Simulation summary

[DFT-LDA] SSeSn (Imma): cell volume per atom = 23.9 Å³/atom
[RPBE] SSeW (R3m), sheet, 2 layers (remark: doubtful): E_vac − E_CBM = 3.15 eV
[r2SCAN meta-GGA] insizwaite (Bi₂Pt): cell volume per atom = 25.9 Å³/atom [expt.: volume 25.09 Å³/atom (diffraction)]
[DFT (PBEsol)] BiSbSnTe₄, sheet: E_vac − E_CBM = 4.33 eV